Crystal, Space group, System, Functional, Calculated minimum direct energy gap [eV], measured
3R-MoSe2, R3m, "+1.5% uniaxial strain along [1-100], other dimensions held", GFN1-xTB (tight binding), 1.132, "unstrained MoSe2 (P63/mmc): smallest direct gap = 1.47 eV (single crystal, optical absorption)"
monoclinic CuNa5O4, #12, -, GW (G₀W₀@HSE06), 3.653, -
rhombohedral Mg3N2 (trimagnesium dinitride), #167, +1% axial strain in the [0001] direction, HSE06, 2.296, "unstrained Mg3N2 (anti-bixbyite, Ia-3): band gap = 2.8 eV"
monoclinic ordered Hg0.5Zn0.5Se0.5S0.5, #9, -1.2% axial strain in the [010] direction, WC, 0.201, -